Simulation summary

MACE-MPA-0 (machine-learned potential) gives Ba₂SbNbO₆ in P4/mmm a cell volume per atom of 15.5 Å³ per atom. DFT (PBE) predicts that HfV₂Au₄Si₄ in Immm has a cell volume per atom of 16.7 Å³ per atom. r2SCAN meta-GGA gives Ge₂SiN₄ in Pm a cell volume per atom of 11.7 Å³ per atom. DFT (PBEsol) predicts that A15 Nb₃Ga in Pm3̄n has a cell volume per atom of 16.8 Å³ per atom. Measurements on it find a volume of 17.21 Å³/atom (diffraction). SevenNet-0 (machine-learned potential) predicts that anatase-type zirconia in I4₁/amd has a cell volume per atom of 14.9 Å³ per atom. In experiments on ZrO2 (P21/c), the volume is 11.72 Å³/atom (diffraction). PBE+U predicts that BaSr2MnF10 in Cmcm has a cell volume per atom of 14.7 Å³ per atom. DFT (PBE) gives ordered InP₀.₅As₀.₂₅Sb₀.₂₅ in R3m a cell volume per atom of 29.6 Å³ per atom. PBEsol+D3(BJ) predicts that SbBr₃ (antimony tribromide) in C2/m has a cell volume per atom of 31.2 Å³ per atom. As measured, SbBr3 (P212121) has a volume of 34.39 Å³/atom (diffraction). SevenNet-0 (machine-learned potential) predicts that MoSi in P2₁3 has a cell volume per atom of 14.6 Å³ per atom. DFT (PBE) gives Ag₆STeI₂ in C2 (uniaxial strain ε = -1.5% along [001]) a cell volume per atom of 26.9 Å³ per atom. SevenNet-0+D3(BJ) (machine-learned potential) predicts that Y₂OTe₂ in P6̄m2 (uniaxial strain ε = -1% along [0001]) has a cell volume per atom of 26.8 Å³ per atom. r2SCAN+rVV10 gives orthorhombic lithium indium diselenide (-2% equibiaxial strain in (010)) a cell volume per atom of 25.5 Å³ per atom. PET-MAD-S 1.6 (machine-learned potential) predicts that ordered InP₀.₂₅As₀.₂₅Sb₀.₅ in P3m1 has a cell volume per atom of 30.9 Å³ per atom. DFT (PBEsol) gives Cd₄As₂S in P3m1 a cell volume per atom of 28.5 Å³ per atom. PET-OMAD-S+D3(BJ) (machine-learned potential) gives ordered AgAlS₀.₅Se₁.₅ in P3m1 a cell volume per atom of 22.3 Å³ per atom. MACE-MPA-0+D3(BJ) (machine-learned potential) predicts that ordered Mg₀.₂₅Cd₀.₅Zn₀.₂₅O in P3m1 (-3% equibiaxial strain in (0001)) has a cell volume per atom of 13.7 Å³ per atom. PET-OMAD-S (machine-learned potential) gives In₄Al₂As₅Sb in Cm (-2% equibiaxial strain in (100)) a cell volume per atom of 26.6 Å³ per atom. DFT-LDA predicts that α-SnSe in Pnma has a cell volume per atom of 25.9 Å³ per atom. Experiment gives SnSe (Fm-3m) a volume of 27.27 Å³/atom (diffraction). MACE-MPA-0 (machine-learned potential) predicts that Fe₃Zn₄ in C2/m (remark: doubtful: it relaxed to a cell whose proportions differ from the given one's by over 8%) has a cell volume per atom of 12.9 Å³ per atom. r2SCAN+rVV10 gives Sc₂Ge₂Te₅ in P3̄m1 a cell volume per atom of 28.5 Å³ per atom. DFT (PBEsol) gives Cd₂InPO₂ in I4/mmm a cell volume per atom of 17.2 Å³ per atom. MACE-MPA-0 (machine-learned potential) predicts that HfNbV₂O₈ in C2/m has a cell volume per atom of 11.7 Å³ per atom. PBE+D3(BJ) predicts that ordered Hf₀.₅Zr₀.₅NbO₄ in Pmm2 has a cell volume per atom of 10.8 Å³ per atom. GFN1-xTB (tight binding) gives 4H-silicon carbide (-2.4% equibiaxial strain in (0001)) a cell volume per atom of 10.9 Å³ per atom. Experiment gives unstrained SiC (R3m) a volume of 10.34 Å³/atom (diffraction).